Calculated properties

formula & space group & system & theory & average volume per atom [A^3/atom] & measured \\
\hline
NaBaCo₂O₄ & I4̄ & - & r2SCAN+U & 14.3 & - \\
Ba₂Zn₂I & R3̄m & - & r2SCAN+rVV10 & 34.4 & - \\
ZnBe(SeCN)₄ & P4̄ & - & r²SCAN & 23.9 & - \\
corderoite (Hg₃S₂Cl₂) & I2₁3 & - & r²SCAN & 26.5 & volume = 25.52 Å³/atom (diffraction) \\
LiSn₂ & Pbam & non-spin-polarized & r²SCAN & 22.9 & - \\
Cu3PdTaTe4 & P-43m & - & r2SCAN+rVV10 & 24.3 & - \\
InZr₂NS₂ & R3̄m & - & r2SCAN+rVV10 & 19.1 & - \\
LiGe₂S & P3̄m1 & - & HSE & 20.7 & - \\
La₂C₂I & C2/c & - & r²SCAN & 24.1 & - \\
Rb3LuF6 & C2/c & - & r²SCAN & 19.4 & - \\
Ba₂H₃I & P3̄m1 & - & r2SCAN+rVV10 & 23.2 & - \\
Na₂TlBi & Pmmn & - & r²SCAN & 28.2 & - \\
Be(N3)Cl & Pmma & - & r2SCAN+rVV10 & 14.1 & - \\
KAg₃Se₂ & C2/m & - & r²SCAN & 24.2 & volume = 23.98 Å³/atom (diffraction) \\
Cs₆TlPb₈ & R3̄ & - & r²SCAN & 50.6 & - \\
rock-salt AgBr & Fm-3m & - & vdW-DF-cx & 23.2 & volume = 24.07 Å³/atom (diffraction) \\
ScBeSi & P6̄m2 & - & GGA-PBE & 15.1 & - \\
La₂PtH₄ & I4/mmm & - & r²SCAN & 14.1 & - \\
SnGeP₄ & Pnma & - & r2SCANh & 24.2 & - \\
TcRh₂ & P6̄m2 & - & GGA-PBEsol & 13.7 & - \\
Pb₃O₂F₂ & Immm & - & r2SCAN+rVV10 & 18.6 & - \\
CuCrF₆ & P1̄ & - & HSE & 12.8 & - \\
AcCuPb & P6₃/mmc & - & r²SCAN & 28.2 & - \\
CaPd2CuH & P4/mmm & - & GGA-PBE & 14.0 & - \\
LaAgCdAs₂ & P3m1 & - & r2SCAN+rVV10 & 23.9 & - \\
Na3TeF & Pm-3m & - & r²SCAN & 20.3 & - \\
YbAg2Si2 & I4/mmm & - & r²SCAN & 18.4 & - \\
YNbCo₂Ge₄ & Immm & - & r²SCAN & 16.0 & - \\
Rb3SiF7 & P4/mbm & - & r²SCAN & 16.4 & volume = 16.77 Å³/atom (diffraction) \\
RbLi₂AcF₆ & R32 & non-spin-polarized & r²SCAN & 12.2 & - \\
SnSeS & P2/m & - & r2SCAN+rVV10 & 24.8 & - \\
La₂Ti₂O₇ & P2₁ & - & r²SCAN & 12.7 & volume = 12.65 Å³/atom (diffraction) \\